r2SCAN+D4 predicts that CdO2H2 (Pmn2_1) has a volume of 9.7 Å³/atom. Experimentally, CdO2H2 (Cm) has a volume of 9.85 Å³/atom (diffraction). r2SCAN meta-GGA gives tetragonal MnKF3 (I4/mcm) a volume of 14.6 Å³/atom. In the lab, MnKF3 (Pm-3m) shows a volume of 14.65 Å³/atom (293 K, diffraction). r2SCAN+U gives MnCs2F5 (I4mm) a volume of 22.4 Å³/atom. r2SCAN+D4 predicts that H3IO2 (P1) has a volume of 14.3 Å³/atom. r2SCAN meta-GGA predicts that K2MgCd7 (I4/mmm) has a volume of 28.4 Å³/atom. r2SCAN meta-GGA predicts that BaLaCuSe3 (Cmcm) has a volume of 28.1 Å³/atom. HSE06+D3 predicts that ZrSe4 (Cmmm) has a volume of 21.6 Å³/atom. r2SCAN meta-GGA predicts that Cu2S (Cmcm) has a volume of 16.2 Å³/atom. In experiments on Cu2S (P43212), the volume is 15.02 Å³/atom (diffraction).